First-principles data

PBE0@PBE predicts that a 2D slab of orthorhombic GeS (space group Pnma, No. 62) (1 layer) has a calculated band gap of 2.9 eV. Experimentally, GeS (Pnma) has a band gap of 1.6 eV (nanostructure, 60 layers, absorption edge). PBEsol gives the (100) surface of MnP-type NiSi (space group Pnma) (5.1 Å film) a density of states within about 0.2 eV of the Fermi level of 0.723 states/eV per atom. LDA gives a vanadium-for-Ti substitution (site 2 of 2) in orthorhombic TiO2 (space group Cmmm, No. 65) (under +3% of biaxial strain in the (110) plane, 1 in 8) a net spin moment of the cell of 1 μB and a largest spin moment on one atom of 0.631 μB. PBE gives trigonal ZrSiC2 (space group P3m1, No. 156) (remark: doubtful: it includes the strain energy of another functional's geometry) a formation energy of 0.0 eV per atom. PBEsol predicts that tetragonal ZrGeO4 (space group I4_1/a, No. 88) has a volume of 10 Å³ per atom. As measured, ZrGeO4 (I41/a) has a volume of 10.41 Å³/atom (diffraction). PBEsol gives Ni2GaAs (space group Pmc21) (remark: without LO-TO splitting) a highest zone-center phonon frequency of 284 cm⁻¹. BLYP gives a tetragonal ZrO2(100) slab (space group P4_2/nmc, No. 137) (3.6 Å film) an ionization potential of 6.1 eV. r2SCAN predicts that a Li-for-Pd substitution (LiPd) (next to 5 Pd and 5 Ti) in tetragonal Ti3Pd5 (space group P4/mmm, No. 123) (1 in 20) has a density of states within about 0.4 eV of the Fermi level of 0.716 states/eV per atom.